First-principles data

Task: estimate the PBEsol result for Ti4C3N (space group Pm-3m, no. 221).
Answer: a-axis lattice constant 4.275 Å, density 5.132 g/cm3 and avg. NN distance rNN 2.138 Å

Q: What does PBE give for MgZnO2 (space group P3m1, no. 156) (7.5 GPa)?
A: The calculated bandgap energy is 1.64 eV.
In experiments on Mg0.5Zn0.5O (alloy), the band gap is 4.5 eV (film).

Q: What does PBE give for SrMnO3 (space group C2221) (+3% biaxial strain in the (001) plane, other dimensions held) (remark: not the ground state)?
A: The largest on-site spin moment is 2.806 μB.
Experimentally, unstrained SrMnO3 (4-layer polytype, C2221) has an ordered moment of 2.27 μB (for Mn, neutron powder diffraction).

Task: estimate the PET-OMat-S (machine-learned potential) result for Al3As3N8 (space group Pm, no. 6).
Answer: E_form -0.16 eV/atom

Task: estimate the PBEsol result for InGa4P3As2 (space group R3m, no. 160).
Answer: E_form -0.31 eV/atom

Q: What does HSE06@PBE give for RbPb2PBr2 (space group P-6m2, no. 187)?
A: The calculated bandgap energy is 0.58 eV.

Task: estimate the r2SCAN result for rock-salt AlP (space group Fm-3m, no. 225).
Answer: E_form -0.38 eV/atom
Experimentally, AlP (F-43m) has a formation enthalpy of -39.8 kcal/mol, or -0.863 eV/atom (298 K).

Task: estimate the r2SCAN result for Heusler ZrCu2Al.
Answer: near-Fermi-level density of states (DOS, window half-width ≈ 0.2 eV) 0.296 states/eV per atom and average Fermi velocity 7.590 10⁵ m/s